- Al5 B2 P7 (R3m), at 2 GPa: DFT (r2SCAN) lattice constant a 3.661 Å, lattice constant c 63.93 Å, density 2.506 g/cm³, mean distance to the nearest neighbour 2.186 Å, shortest distance from P to its first shell of neighbours 1.964 Å, longest distance from P to its first shell of neighbours 2.352 Å
- In2 Ni5 (Cccm): DFT (PBEsol) density of states within about 0.4 eV of the Fermi level 1.012 states/eV per atom
- In6 Se5 (C2/m): hybrid DFT (HSE06) theoretical band gap 0.00 eV
- barium rhodate (BaRhO₃) (P6₃/mmc): MS-B86bl density of states within about 0.2 eV of the Fermi level 0.554 states/eV per atom
- Al4 Pt3 Ru1 (P4/mmm): DFT (PBEsol) elastic constant C33 243.9 GPa, elastic constant C44 99.36 GPa, Poisson's ratio (Hill average) 0.335, longitudinal speed of sound in a polycrystal 5.149 km/s, transverse speed of sound in a polycrystal 2.567 km/s, elastic Debye temperature 356.2 K
- Mg3As2 (C2/m): mBJ theoretical band gap 1.67 eV [lab value: Mg3As2 (cubic, Ia-3): band gap 2.6 eV]
- Ba1 Cu1 Mn1 Te3 (P2₁/m), on the lattice of BaCuMnSe3: DFT (PBEsol) net magnetic moment 0.33 μB per atom
- Co2 Pd2 Si1 (Cmmm): DFT (PBEsol) density of states within about 0.2 eV of the Fermi level 1.345 states/eV per atom, spin polarisation near the Fermi level -67.91 %, largest spin moment on one atom 1.272 μB
- Al1 Ca4 Cd1 Pd4 (Pmmm): DFT (PBEsol) theoretical band gap 0.00 eV
- Pb4SSe2Te (F222), +1.5% biaxial strain in the (110) plane: DFT (r2SCAN) energy relative to the unstrained cell 3.833 meV/atom, mean in-plane stress, positive in tension 1.342 GPa
- Ga1 Hf1 Sb2 Zr5 (Amm2), -3% biaxial strain in the (001) plane: vdW-DF3-opt1 theoretical band gap 0.00 eV
- Cd3 Hg2 S8 Zn3 (P3m1), -1.5% uniaxial strain along [0001]: DFT (r2SCAN) mean transverse strain 0.510 %
- Br1 Mn1 S2 Sb1 (C2/m), -3% biaxial strain in the (001) plane: MACE-MPA-0 (machine-learned potential) volume 23.5 Å³ per atom [lab value: unstrained Br1 Mn1 S2 Sb1 (C2/m): volume 23.38 Å³/atom (diffraction)]
- C2HCl5 (Pnma), at 0.5 GPa: DFT-LDA mean electron effective mass 2.18 electron masses
- CO2 (P21/c): DFT (PBEsol) density 3.282 g/cm³, mean distance to the nearest neighbour 1.367 Å, lattice constant a 7.209 Å, lattice constant b 6.874 Å, lattice constant c 7.189 Å, β of the conventional cell 90.48 ° [lab value: CO2 (dry ice, Pa-3): density 1560 kg/m³]
- Br1 Cl6 Cs2 Cu1 (I4/mmm), +1.5% shear strain between [001] and [100]: hybrid DFT (HSE06) theoretical band gap 1.55 eV